crystal, symmetry, system, experiment, functional, remark, result
Bi₅SbTe₉, Cm, "ultrathin sheet, 1-layer", -, HSE06@PBE, -, electron affinity 4.09 eV
Al₂In₃AsP₄, P1, -, -, DFT-PBE, -, lattice constant a 4.110 Å; lattice constant b 5.815 Å; lattice constant c 10.87 Å
GeSi₇, P1, "Co_Si center (site 3 of 7), substitution level 1/28", -, MACE-MPA-0 (machine-learned potential), -, substitution energy 1.10 eV
AlPt₃, I4/mcm, "Sn_Al center, substitution level 1/8", -, DFT-PBEsol, doubtful: it includes the strain energy of another functional's geometry, substitution energy 1.48 eV
L12 Sn₃La, -, -, volume 27.34 Å³/atom (diffraction), DFT-PBE, -, volume 28.0 Å³/atom
KNaCl₂, P4/mmm, "Te_Cl center (next to 2 K and 4 Na), substitution level 1/16", -, DFT-r2SCAN, -, lattice constant a 4.277 Å; lattice constant c 6.102 Å; mean distance from the doped site to its 6 nearest neighbours 3.211 Å; change in volume per atom 2.986 %
HfSi2N4, Imma, "Sb substituting for Si (4-fold site), 12.5% Sb", -, DFT-r2SCAN, -, lattice constant a 5.753 Å; lattice constant b 5.982 Å; lattice constant c 8.724 Å; mean distance from the doped site to its 4 nearest neighbours 2.111 Å; change in volume per atom 7.430 %
Sr₂Cl₂BrI, R3m, "(112̄0) surface plane, t_film = 9.6 Å", -, PBE+D3, doubtful: it includes the strain energy of another functional's geometry, surface energy 0.28 J/m2
BiInAuCo, Pmn2₁, "(010) surface plane, t_film = 21.3 Å", -, DFT-PBEsol, -, surface energy 1.02 J/m2
Mn₂BaP₂, -, "(101)-cut slab, roughly 7 angstroms thick", -, DFT-PBEsol, -, work function 3.96 eV
HfTiO4, P21, -, -, DFT-PBEsol, -, lattice constant a 4.830 Å; lattice constant b 4.922 Å; lattice constant c 5.077 Å
InGaSb2, Pmn21, "(100) surface, 6.7 Å film", "bulk Ga0.5In0.5Sb (alloy, F-43m): band gap 0.43 eV", DFT-PBE, -, calculated smallest direct gap 0.337 eV